HfGaN2F (P-6m2) / PET-MAD-S 1.6 (machine-learned potential) / mean atomic volume 12.0 Å^3/atom
ZnMg5O6 (P-6m2) / r²SCAN / mean atomic volume 11.0 Å^3/atom
alpha-silicon nitride (P31c), +1.2% biaxial strain in the (0001) plane / SevenNet-0+D3(BJ) (machine-learned potential) / mean atomic volume 10.7 Å^3/atom [experimental value: unstrained Si3N4 (P31c): volume 10.49 Å³/atom (diffraction)]
AlGa2InP4 (Cm) / PET-OMAD-S (machine-learned potential) / mean atomic volume 21.5 Å^3/atom